Calculations on Ni3Pd3Sn2 (space group Pmm2) (on the lattice of Ni3Cu3Sn2) with DFT-PBE yield a density of states within about 0.2 eV of the Fermi level of 0.533 states/eV per atom. With WC, we obtain for Ca2FeTaO6 (space group P4/mmm) (remark: doubtful: it includes the strain energy of another functional's geometry) a formation energy of -2.6 eV/atom. Calculations on ordered Sc0.6Ga0.4N (space group R-3m) with DFT-PBEsol yield a mean electron effective mass of 0.44 m_e. Calculations on Zr4Nb2C3N3 (space group P-3m1) (P-3m1 site ordering, fraction of unlike pairs = 33%) with DFT-PBEsol yield a lattice constant a of 3.211 Å, a lattice constant c of 15.75 Å, a density of 7.423 g/cm³ and a mean distance to the nearest neighbour of 2.256 Å. Calculations on ordered ZnSn0.5Si0.5O3 (space group R3) (under biaxial strain of +1% in the (0001) plane) with optB88-vdW yield a mean electron effective mass of 0.24 m_e. With PET-OMAD-S (machine-learned potential), we obtain for KAg2SbS4 (space group I-42m) (remark: without LO-TO splitting) a highest zone-center phonon frequency of 358 cm-1. Calculations on ZrNb5N6 (space group Cmmm) with DFT-PBE yield a formation energy of -1.1 eV/atom. With DFT-PBEsol, we obtain for ordered Y3Sc0.5Ga0.5N4 (space group P2/m) (+2.4% biaxial (001) strain at constant perpendicular cell length) an energy relative to the unstrained cell of 19.58 meV/atom and a mean in-plane stress, positive in tension of 9.395 GPa. With GFN1-xTB (tight binding), we obtain for BN (space group Fmm2) (under uniaxial strain of -1% in the [010] direction) an energy relative to the unstrained cell of 0.034 meV/atom and a uniaxial stress, positive in tension of -0.115 GPa. Calculations on ordered TiGe0.5Si1.5 (space group C2) with MS2 yield a density of states within about 0.2 eV of the Fermi level of 0.354 states/eV per atom. Calculations on Rh (space group Fm-3m) (at 10 GPa) with GFN1-xTB (tight binding) yield a volume of 14 Å³/atom. Measurements on Rh (Fm-3m) at ambient pressure find a volume of 13.75 Å³/atom (diffraction). With DFT-r2SCAN, we obtain for a sheet of WAsBr (+0.5% biaxial strain in its plane) a work function of 4.5 eV. Calculations on zinc-blende MgS (uniaxially strained by +1.5% along [111], zero transverse strain) with HSE06@PBE yield a calculated band gap of 4.3 eV. With MACE-MPA-0 (machine-learned potential), we obtain for Ta2WSi6 (space group C222) a volume of 14 Å³/atom. Calculations on ordered HfSnS3.5Se0.5 (space group Cm) (under uniaxial strain of +2% in the [001] direction) with DFT-r2SCAN yield a longest distance from S to its first shell of neighbours of 2.662 Å and a mean transverse strain of -0.468 %. With DFT (LDA), we obtain for ordered Sn0.25Ge0.75 (space group P3m1) (under uniaxial strain of -0.5% in the [0001] direction) a volume of 25 Å³/atom. With DFT (LDA), we obtain for MoReS3Se (space group P3m1) a density of states within about 0.2 eV of the Fermi level of 0.594 states/eV per atom, a spin polarisation near the Fermi level of 3.77 % and a largest spin moment on one atom of 0.115 μB. With HSEsol, we obtain for a two-dimensional crystal of ScBiSe2Te a calculated band gap of 1.2 eV. Calculations on Ta6CN5 (space group P2/m) (at 3 GPa) with DFT-PBEsol yield a longest distance from N to its first shell of neighbours of 2.219 Å and a change in volume of -0.830 %. Calculations on BiAlSb2Te6 (space group R3m) with r2SCAN+D3(BJ) yield a density of states within about 0.2 eV of the Fermi level of 0.027 states/eV per atom. With DFT-PBEsol, we obtain for ordered Zr0.5Ti0.5Si2 (space group Amm2) (under uniaxial strain of +1% in the [010] direction) (remark: doubtful: it includes the strain energy of another functional's geometry) an energy relative to the unstrained cell of 2.542 meV/atom. With MACE-MPA-0 (machine-learned potential), we obtain for Ag2MnSnS4 (space group I-42m) (under biaxial strain of -2% in the (001) plane) an energy relative to the unstrained cell of 2.507 meV/atom and a mean in-plane stress, positive in tension of -0.855 GPa. With optB88-vdW, we obtain for In2GaAlS5O (space group Cm) (under uniaxial strain of -3.6% in the [010] direction) a mean electron effective mass of 0.19 m_e. Calculations on ordered In0.25Ga0.75Sb0.75As0.25 (space group Amm2) with MACE-MPA-0 (machine-learned potential) yield a bulk modulus of 46 GPa. Calculations on K2Te3 (space group Pnma) (+0.75% biaxial strain in the (001) plane) with DFT-HSE06 (remark: doubtful: the k-points may have missed a band edge, or a crossing of bands) yield a calculated band gap of 1.4 eV. Calculations on bcc Fe (space group Im-3m) with DFT-PBEsol yield a volume of 11 Å³/atom. In experiments on Fe (Im-3m), the volume is 11.64 Å³/atom (10 K, diffraction). Calculations on LiMgN (space group Pnma) (under biaxial strain of -4.5% in the (100) plane) with DFT-PBEsol yield a static dielectric constant of 11. Calculations on ordered Hg0.5Zn0.5F2 (space group I41/amd) with HSE06@PBE yield a calculated band gap of 3.6 eV. With DFT-PBE, we obtain for Pb2CGe (space group R3m) an elastic constant C13 of 29.56 GPa, an elastic constant C33 of 87.62 GPa, an elastic constant C44 of 19.65 GPa, a Poisson's ratio (Hill average) of 0.310, a longitudinal speed of sound in a polycrystal of 3.097 km/s and a transverse speed of sound in a polycrystal of 1.624 km/s. With rVV10, we obtain for Co2NiIn (space group I4/mmm) (-1.2% biaxial strain in the (001) plane) a net magnetic moment of 0.8 μB/atom. With HSEsol, we obtain for rhodochrosite (MnCO3) (space group R-3c) a calculated smallest direct gap of 5.462 eV and a largest spin moment on one atom of 4.613 μB. In experiments on it, the ordered moment is 5 μB (calcite, for Mn). With PBE+D3(BJ), we obtain for MoSSe (space group P-6m2) a formation energy of -0.8 eV/atom.